Computed values

Mg₄NiPtS₈ (magnesium nickel platinum sulfide) (No. 12), uniaxially strained by -1.6% along [100] | PET-OMAD-S (machine-learned potential) | cell volume per atom: 19.1 Å^3/atom
AuAlSe₂ (gold aluminum selenide) (No. 166) | DFT-LDA | cell volume per atom: 22.0 Å^3/atom
body-centered cubic Ag | DFT (r2SCAN) | cell volume per atom: 17.4 Å^3/atom [experimental value: Ag (Fm-3m): volume 16.87 Å³/atom (diffraction)]
C6H6Ga2F2O4 (P-1) | rVV10 | cell volume per atom: 10.7 Å^3/atom